DFT results

formula, space group, case, theory, remark, result, measured
NbWTiC3, Cm, -, optB88-vdW, -, density of states within about 0.2 eV of the Fermi level 0.638 states/eV per atom, -
vacancy-ordered double perovskite Rb2SnCl6, -, +2% axial strain along [001] at fixed cross-section, DFT (PBEsol), -, "energy relative to the unstrained cell 0.660 meV/atom; uniaxial stress, positive in tension 0.360 GPa", -
MnZnTe2, P-4m2, -, PBEsol+DMFT, -, calculated band gap 1.27 eV, "MnZnTe2 (alloy, F-43m): optical gap = 2.0 eV (UV-vis-NIR absorption edge)"
Na2MnSnBr6, R3, -, rSCAN, -, largest spin moment on one atom 4.518 μB, -
Al3P2As, P-4m2, -, GFN1-xTB (tight binding), -, elastic constant C44 44.57 GPa; Poisson's ratio (Hill average) 0.288; Vickers hardness (empirical estimate) 5.177 GPa; longitudinal speed of sound in a polycrystal 6.402 km/s; transverse speed of sound in a polycrystal 3.495 km/s; elastic Debye temperature 417.5 K, -
rock-salt ScSe, Fm-3m, +1% biaxial strain in the (001) plane, WC, -, calculated band gap 0.00 eV, -
InGaBP3, P63mc, -1% biaxial strain in the (0001) plane, r²SCAN+rVV10, -, volume 18.5 Å³ per atom, -
cuprite Cu2O, -, -, hybrid DFT (HSE06), -, volume 13.1 Å³ per atom, volume = 12.97 Å³/atom (diffraction)
Pd5Al, C2/m, at the lattice parameters of Pd5Sn, hybrid DFT (HSE06), -, calculated band gap 0.00 eV, -
ZrS2, R-3m, -1.5% equibiaxial strain in (0001), GW (G0W0 from r²SCAN), -, calculated smallest direct gap 2.707 eV, -
Ge3As4, P-43m, -, DFT (PBEsol), -, volume 22.7 Å³ per atom, -
Na2MoBr6, R-3, -4.5% axial strain along [11-20] at fixed cross-section, rVV10, -, lowest optical phonon at the zone centre (negative if imaginary) 33.00 cm⁻¹, -
CoCuGa2, I-4m2, -, DFT (r2SCAN), -, energy of formation -0.07 eV per atom, -
NbAs2, C2/m, -3% equibiaxial strain in (100), DFT (PBEsol), -, volume 17.0 Å³ per atom, "unstrained NbAs2 (C2/m): volume = 18.01 Å³/atom (295 K, diffraction)"
hexagonal Na3P, P6_3/mmc, -, WC, -, calculated smallest direct gap 0.441 eV, -
Mn2FeSn, F-43m, -, rMGGAC, doubtful, calculated band gap 0.00 eV, -